DFT (r2SCAN) predicts that BaGa in P6₃/mmc has an average volume per atom of 36.2 Å3/atom.

PET-OMAD-S (machine-learned potential) gives Ca₃LaPt₂Si₂ in Pm an average volume per atom of 24.0 Å3/atom.

DFT (r2SCAN) gives TiSnS₄ in Imma an average volume per atom of 21.9 Å3/atom.

MACE-MPA-0 (machine-learned potential) predicts that Sc₂Cu₃ in I4/mmm has an average volume per atom of 16.1 Å3/atom.

r²SCAN+SOC predicts that TiNbAlN in P6̄m2 has an average volume per atom of 13.6 Å3/atom.

DFT-PBEsol predicts that GaIn3Sb3As in Pm has an average volume per atom of 31.5 Å3/atom.

SOGGA11 predicts that CuRhAl₃ in P3m1 has an average volume per atom of 15.6 Å3/atom.

DFT (r2SCAN) gives MgYPt₂Si₂ in P3̄m1 an average volume per atom of 17.5 Å3/atom.

DFT (r2SCAN) predicts that La2Pt2Si3Ge in Amm2 has an average volume per atom of 20.0 Å3/atom.

DFT-PBEsol predicts that Ta₆W₅Al in Immm has an average volume per atom of 16.5 Å3/atom.

DFT (LDA) gives Si6Ge5C in P31m an average volume per atom of 18.7 Å3/atom.

hybrid DFT (HSE06) predicts that YScAl2O6 in Pmn21 has an average volume per atom of 9.7 Å3/atom.

Experimentally, YTaO4 (P2/c) has a volume of 12.25 Å³/atom (diffraction). r²SCAN+rVV10 gives YTaO₄ in Pmn2₁ an average volume per atom of 12.5 Å3/atom.

hybrid DFT (HSE06) predicts that ordered Hf₅Zn₂Al₀.₅Ga₀.₅ in Cmmm has an average volume per atom of 19.3 Å3/atom.

DFT (r2SCAN) gives YAgS2 in P-421m an average volume per atom of 21.9 Å3/atom.

PET-OMAD-S (machine-learned potential) gives Ba3SrSeTe3 in Amm2 an average volume per atom of 38.8 Å3/atom.

HSE06+D3(BJ) predicts that Zr₂TaSe₂S₃Te in Cm has an average volume per atom of 22.1 Å3/atom.

DFT-PBEsol predicts that WTiSi₂C₄ in P3m1 has an average volume per atom of 11.6 Å3/atom.

r²SCAN+rVV10 gives Y₂PdAg in P4/mmm an average volume per atom of 22.3 Å3/atom.

DFT (r2SCAN) gives HfTiV₃Mo₂ in C2/m an average volume per atom of 15.5 Å3/atom.

SevenNet-0 (machine-learned potential) gives KAu2AsO4 in I-42m an average volume per atom of 16.3 Å3/atom.

MACE-MPA-0 (machine-learned potential) predicts that Na₃SeH in Pm3̄m has an average volume per atom of 18.7 Å3/atom.

DFT-PBEsol predicts that Ba3SrMg2S4Br4 in Amm2 has an average volume per atom of 27.8 Å3/atom.

DFT-PBEsol gives OsRuP₄ in P2/m an average volume per atom of 14.4 Å3/atom.

hybrid DFT (HSE06) gives Mg₂Zn₄S₅Se in P1 an average volume per atom of 21.4 Å3/atom.

When Rb2CrCl4 (I4/mmm) is measured, the volume is 29.78 Å³/atom (diffraction). SevenNet-0 (machine-learned potential) predicts that Rb₂CrCl₄ in I4/mmm has an average volume per atom of 29.6 Å3/atom.

DFT-PBEsol gives ordered InAs₀.₅Sb₀.₅ in C2/m an average volume per atom of 25.0 Å3/atom.

DFT (r2SCAN) gives Mo2PtC in P-3m1 an average volume per atom of 12.9 Å3/atom.

DFT-PBEsol gives Nb₅Sn in Cmmm an average volume per atom of 18.0 Å3/atom.

DFT-PBEsol predicts that ordered Mg₀.₅Zn₀.₅Mn₂Se₃ in Amm2 has an average volume per atom of 22.9 Å3/atom.

MACE-MPA-0 (machine-learned potential) predicts that TiNiAl₅ in Cm has an average volume per atom of 15.3 Å3/atom.

PET-OMat-S (machine-learned potential) predicts that ScHfIrCo in F4̄3m has an average volume per atom of 16.6 Å3/atom.